Calculated properties

LiMoP2O8 (space group P21/c), uniaxially strained by -4.5% along [100] | LDA | total magnetic moment per atom 0.1 μB per atom
cubic perovskite lead metastannate | r2SCAN | softest optical mode frequency at q = 0 (negative if unstable) -115.1 cm-1
indium mononitride (space group F-43m) | PBE (remark: without LO-TO splitting) | highest phonon wavenumber at q = 0 (without LO–TO splitting) 436 cm-1 [measured: InN (F-43m): highest zone-centre phonon = 457 cm⁻¹ (film, Raman scattering)]
ordered CdS0.5Te0.5 (space group Cm) | r2SCAN | atomic volume 30 A^3/atom
La2ZrTiO7 (space group Cmc21) | PBEsol | atomic volume 14 A^3/atom
Mg5ZnO6 (space group P2/m), uniaxially strained by -2.4% along [001] | PBE | atomic volume 10 A^3/atom
TaWMo2N4 (space group P3m1) | PET-MAD-S 1.6 (machine-learned potential) | softest optical mode frequency at q = 0 (negative if unstable) 46.90 cm-1
Ba2TiPbO6 (space group P4/mmm), at 4 GPa | PBEsol | atomic volume 14 A^3/atom